Calculated properties

| Compound | Space group | Case | Functional | Remark | Volume [Å³/atom] | measured |
|---|---|---|---|---|---|---|
| Sn3Se4TeS | Cm | - | r²SCAN+rVV10+SOC | - | 27.0 | - |
| Cd5Mn3Se4Te4 | R3m | - | DFT-r2SCAN | not the ground state | 30.7 | - |
| AgCuGeS2Te | P1 | - | SG4 | - | 22.1 | - |
| TiIrBi | F-43m | - | PET-OMAD-S (machine-learned potential) | - | 20.2 | - |
| Zr3N | P6_322 | - | DFT-PBEsol | - | 17.7 | - |
| AlB4N5 | I-4m2 | at 7.5 GPa | DFT-r2SCAN | - | 6.6 | - |
| ordered BeBr1.5I0.5 | P1 | - | HSE06+D3 | - | 31.1 | - |
| B20 CoSi | P213 | - | DFT-r2SCAN | - | 10.5 | - |
| CuCoTi | Cmcm | - | DFT-r2SCAN | - | 12.4 | - |
| Ni2PtPdGeSi | P4mm | - | r²SCAN+rVV10 | - | 12.9 | - |
| IrO2 | P42/mnm | - | MACE-MPA-0 (machine-learned potential) | - | 11.1 | volume = 10.68 Å³/atom (diffraction) |
| B5N3PAs | Imm2 | at 6 GPa | DFT-r2SCAN | - | 8.2 | - |
| ordered AlP0.6As0.4 | I-4m2 | - | PET-OMat-S (machine-learned potential) | - | 21.9 | - |
| ordered Sc0.75In0.25N | Pmmm | +1.2% biaxial strain in the (010) plane | PET-OMat-S+D3(BJ) (machine-learned potential) | - | 11.8 | - |
| Zn2MgO3 | Cmc2_1 | - | DFT-PBEsol | - | 11.8 | - |
| Ni6Rh3Sc2Y | C2/m | - | DFT-r2SCAN | - | 13.8 | - |
| L12 SnPt3 | Pm-3m | - | DFT-PBEsol | - | 16.1 | volume = 16.00 Å³/atom (diffraction) |
| B1 PbSe | - | -3.6% uniaxial strain along [111] | DFT-r2SCAN | - | 29.1 | unstrained PbSe (Fm-3m): volume = 28.67 Å³/atom (298 K, diffraction) |
| Se2Cl | C2/m | - | r²SCAN+D3(BJ) | - | 25.7 | - |
| Na3TeH | Pm-3m | - | DFT-PBEsol | - | 20.8 | - |
| CoIrPt8 | P4/m | - | DFT-HSE06 | doubtful | 14.9 | - |
| Al3CoLa3Si2 | P-62m | - | HSE03 | - | 21.5 | - |
| zinc-blende AlN | - | at 4 GPa | MEAM (force field) | - | 10.2 | AlN (P63mc) at ambient pressure: volume = 10.43 Å³/atom (diffraction) |
| Sr2B2S5 | P1 | - | SevenNet-0 (machine-learned potential) | - | 26.1 | - |